HISS run on NbFeSr2O6 (C2/m), +2.4% uniaxial strain along [010] (remark: not the ground state) finished: volume per atom = 12.4 Å3/atom
hybrid DFT (HSE06) run on PbCsBr3 (I4/mcm) finished: volume per atom = 41.3 Å3/atom; vs experiment: PbCsBr3 (Pnma): volume = 39.83 Å³/atom (diffraction)
r²SCAN+rVV10 run on PtSnTi2S8 (P3m1), -0.8% biaxial strain in the (0001) plane finished: volume per atom = 20.1 Å3/atom
hybrid DFT (HSE06) run on AlRuMg (Amm2) finished: volume per atom = 14.7 Å3/atom
PET-OMAD-S+D3(BJ) (machine-learned potential) run on Bi2Ge3O9 (P6_3/m), -2.4% biaxial strain in the (11-20) plane finished: volume per atom = 13.9 Å3/atom; vs experiment: unstrained Bi2Ge3O9 (P63/m): volume = 14.86 Å³/atom (diffraction)
DFT (r2SCAN) run on LiKSe (P4/nmm) finished: volume per atom = 24.3 Å3/atom; vs experiment: volume = 24.62 Å³/atom (diffraction)
PET-OMat-S (machine-learned potential) run on MoPt5Cu4 (P4/mmm) finished: volume per atom = 14.1 Å3/atom
rVV10 run on C7H5IO2 (P2_1), at 1.5 GPa finished: volume per atom = 10.8 Å3/atom; vs experiment: C7H5IO2 (P21) at ambient pressure: volume = 11.98 Å³/atom (153 K, diffraction)
DFT (PBEsol) run on Sc3Sb2Te (P6_3/mmc) finished: volume per atom = 24.6 Å3/atom
EAM (force field) run on Pt5AgNi (R3m) finished: volume per atom = 14.7 Å3/atom
SevenNet-l3i5 (machine-learned potential) run on WUB4 (Cmmm) finished: volume per atom = 10.5 Å3/atom
PET-OMat-S (machine-learned potential) run on Al4Ni3Ru2W (P4mm), +3% uniaxial strain along [110] finished: volume per atom = 13.2 Å3/atom